Computed values

Task: estimate the r2SCAN result for Ru$_3$WGe$_2$ (#123).
Answer: a-axis lattice constant 2.933 Å, cell parameter along the c axis 9.721 Å, mass density 12.55 g/cm³, mean nearest-neighbour distance 2.591 Å and avg. distance from Ge to its 8 NNs 2.570 Å

Q: What does r2SCAN50 give for a Sb$_\text{S}$ center (site 3 of 4) in ordered ZnS$_{0.5}$Se$_{0.375}$Te$_{0.125}$ (#156) (1 of 12 replaced) (remark: doubtful: the run may have ended in a false, metastable or unconverged electronic or spin state)?
A: The theoretical max. energy gap near E$_F$ is 1.554 eV, the theoretical gap between the highest occupied and lowest unoccupied levels is 0.000 eV, the net spin magnetic moment per cell is 0.000 μ_B and the largest local spin magnetic moment μ$_{spin}$ is 0.134 μ_B.

Task: estimate the r2SCAN result for AlSc$_4$N$_3$ (#194).
Answer: a-axis lattice constant 3.194 Å and cell parameter along the c axis 24.89 Å

Task: estimate the GW (G₀W₀@r2SCAN) result for ordered Sr$_{0.5}$Ca$_{0.5}$O (#123).
Answer: theoretical max. energy gap near E$_F$ 5.415 eV and theoretical gap between the highest occupied and lowest unoccupied levels 5.415 eV

Q: What does PET-OMat-S+D3(BJ) (machine-learned potential) give for indium phosphide?
A: The atomic volume is 26 Å3/atom.
Experimentally, it has a volume of 25.41 Å³/atom (diffraction).

Q: What does PBEsol give for Te substituting for Cl in BaH2O7Cl2 (C2/c) (1 in 4)?
A: The net spin magnetic moment per cell is 1 μ_B and the largest local spin magnetic moment μ$_{spin}$ is 0.189 μ_B.

Q: What does PET-OMat-S (machine-learned potential) give for a Vac$_\text{Ag}^{×}$ center (next to 7 Ag and 5 Al) in Al$_3$Ag$_4$ (#71) (Ag-rich environment, 35 atoms per supercell)?
A: The formation energy is 0.7 eV.

Task: estimate the PBEsol result for Cu$_3$Ti$_2$Si (#194).
Answer: lowest optical phonon frequency at Γ (imaginary shown as negative) 111.0 cm-1

Task: estimate the LDA result for a Vac$_\text{Mo}^{×}$ center (site 5 of 5) in ordered MoS$_{0.6}$Se$_{1.4}$ (#8) (supercell of 45 atoms).
Answer: largest local spin magnetic moment μ$_{spin}$ 0.000 μ_B

Task: estimate the mBEEF result for ordered SnS$_{0.75}$SeTe$_{0.25}$ (#6).
Answer: theoretical gap between the highest occupied and lowest unoccupied levels 0.000 eV

Q: What does r2SCAN give for the (110) surface plane of AgCaSr (#12) (16.1 Å slab)?
A: The work function Φ is 2.5 eV.

Task: estimate the LDA result for Ga substituting for Si (site 2 of 4) in Ge2Si (Cm) (12.5% Ga).
Answer: theoretical gap between the highest occupied and lowest unoccupied levels 0.000 eV